Simulation summary

According to r2SCAN+D3(BJ)-ATM+SOC, cubic Rh7Au intermetallic (space group Fm-3m, #225) has a cell volume per atom of 14 Å3/atom.
According to DFT (r2SCAN), orthorhombic RuPt4NiGe4 (ruthenium platinum nickel germanide) (space group Amm2, #38) has a cell volume per atom of 15 Å3/atom.
At the DFT-PBEsol level, monoclinic SrTiAs2O8 (space group C2/c, #15) shows a cell volume per atom of 14 Å3/atom.
According to DFT-PBEsol, orthorhombic PbZn2SnTe4 (lead zinc tin telluride) (space group Pmmm, #47) has a cell volume per atom of 28 Å3/atom.
According to PET-OMat-S (machine-learned potential), mawsonite (Cu6Fe2SnS8) (remark: not the ground state) has a cell volume per atom of 18 Å3/atom. As measured, it has a volume of 18.22 Å³/atom (diffraction).
According to PET-OMAD-S (machine-learned potential), InSb (space group Cmcm) (at 4 GPa) has a cell volume per atom of 25 Å3/atom. Experiment gives InSb (F-43m) at ambient pressure a volume of 34.12 Å³/atom (diffraction).
At the DFT (LDA) level, rhombohedral PbB2ZrO6 (space group R-3, #148) shows a cell volume per atom of 12 Å3/atom.
At the DFT-PBEsol level, tetragonal Cd4SnSe5 (cadmium tin selenide) (space group I4/mmm, #139) (+0.75% [110] uniaxial strain) shows a cell volume per atom of 23 Å3/atom.
According to rev-vdW-DF2, 1T-Nb2CS2 (space group P-3m1, #164) (P = 1 GPa) has a cell volume per atom of 16 Å3/atom. Experimentally, Nb2CS2 (P-3m1) at ambient pressure has a volume of 15.82 Å³/atom (diffraction).
At the DFT-PBEsol level, Ag3Cu2NiBi2 (space group R3m) shows a cell volume per atom of 17 Å3/atom.
According to DFT (r2SCAN), tetragonal Cu5Al2 intermetallic (space group I4/mmm, #139) (P = 2.5 GPa) has a cell volume per atom of 12 Å3/atom.
At the hybrid DFT (HSE06) level, rhombohedral Ca2InSbO6 (space group R3, #146) shows a cell volume per atom of 13 Å3/atom.
According to SCAN+rVV10, rhombohedral ScMoN2 (scandium molybdenum nitride) (space group R-3m, #166) has a cell volume per atom of 10 Å3/atom.
At the DFT (r2SCAN) level, orthorhombic ScTiCu intermetallic (space group Cmmm, #65) (remark: doubtful) shows a cell volume per atom of 17 Å3/atom.
At the PET-OMat-S (machine-learned potential) level, NbRuNiSi3 (space group R3m) shows a cell volume per atom of 15 Å3/atom.
According to vdW-DF-C09, cubic Co3CuN (cobalt copper nitride) (space group Pm-3m, #221) has a cell volume per atom of 10 Å3/atom.
At the SevenNet-0 (machine-learned potential) level, monoclinic AuSnAs (gold tin arsenide) (space group C2, #5) (remark: doubtful: it relaxed to a cell whose proportions differ from the given one's by over 8%) shows a cell volume per atom of 28 Å3/atom.
According to hybrid DFT (HSE06), orthorhombic La6Zn4CdSi (lanthanum zinc cadmium silicide) (space group Cmmm, #65) has a cell volume per atom of 27 Å3/atom.
At the DFT-PBEsol level, orthorhombic Ti4Ru3Al intermetallic (space group Pmmm, #47) shows a cell volume per atom of 14 Å3/atom.
At the DFT (r2SCAN) level, Au3Ag (space group I4/mmm) shows a cell volume per atom of 17 Å3/atom.
According to MACE-MPA-0+D3(BJ) (machine-learned potential), ScAlO3 (space group R-3c) has a cell volume per atom of 9 Å3/atom. In experiments on ScAlO3 (Pnma), the volume is 9.30 Å³/atom (293 K, diffraction).
At the DFT-PBEsol level, trigonal CdZnSi2O6 (space group P3m1, #156) shows a cell volume per atom of 10 Å3/atom.
According to DFT (r2SCAN), L12 Pt3Ag (space group Pm-3m) (+1% uniaxial strain along [110]) has a cell volume per atom of 16 Å3/atom. When unstrained Pt3Ag (Pm-3m) is measured, the volume is 14.83 Å³/atom (diffraction).
At the MACE-MPA-0 (machine-learned potential) level, tetragonal Mg5Se4Te (space group I4/mmm, #139) shows a cell volume per atom of 22 Å3/atom.
At the DFT-PBEsol level, tetragonal PbGe4SiN8 (space group I-4, #82) shows a cell volume per atom of 12 Å3/atom.
At the SevenNet-l3i5 (machine-learned potential) level, monoclinic PdPt4 intermetallic (space group C2/m, #12) shows a cell volume per atom of 16 Å3/atom.
At the rVV10 level, triclinic C20H16Br4FeS8Se8 (space group P-1, #2) (biaxially strained by -1.6% in the (010) plane) shows a cell volume per atom of 15 Å3/atom.
At the DFT-PBEsol level, PdNiSi (space group P4/nmm) shows a cell volume per atom of 12 Å3/atom.
According to DFT-PBEsol, orthorhombic Fe5CoPd4 intermetallic (space group Cmmm, #65) has a cell volume per atom of 13 Å3/atom.
At the DFT (r2SCAN) level, Ga5Al3As8 (space group R3m) (+0.5% uniaxial strain along [11-20]) shows a cell volume per atom of 23 Å3/atom.
At the DFT (r2SCAN) level, monoclinic Ag2BiSbO4 (space group C2, #5) (remark: doubtful: two programs disagree under PBEsol) shows a cell volume per atom of 17 Å3/atom.
At the PET-OMat-S (machine-learned potential) level, MnFeIr2Co2In2 (space group P-4m2) shows a cell volume per atom of 15 Å3/atom.